When lanthanum oxide (La4O) in Pm-3m, cubic is calculated with DFT-r2SCAN, the V/N is 28.1 Å^3/atom.
We ran DFT-PBEsol on tantalum tungsten vanadium phosphide (TaWV2P4) in Fmm2, orthorhombic and found that its lowest zone-center optical phonon frequency (negative if imaginary) is 134.5 cm^-1, its electron-phonon coupling strength λ is 0.216 and its conduction-electron mean free path at 300 K is 9.260 nm.
When indium gallium sulfide (InGaS3) in Cmc2_1, orthorhombic (-3% uniaxial deformation along [100]) is calculated with HSE06+D3(BJ), the computed smallest direct gap is 3.120 eV, the elastic strain energy is 6.821 meV per atom and the uniaxial stress σ (positive in tension) is -3.450 GPa. As measured, unstrained InGaS3 (P61) has a band gap of 2.73 eV (imaging spectroscopic ellipsometry).
We ran DFT-PBEsol on Al2Ga3P2Sb3 in R3m, rhombohedral ((0001) biaxial strain, ε = +0.5%) (remark: without LO-TO splitting) and found that its highest optical phonon frequency at Γ is 371 cm^-1.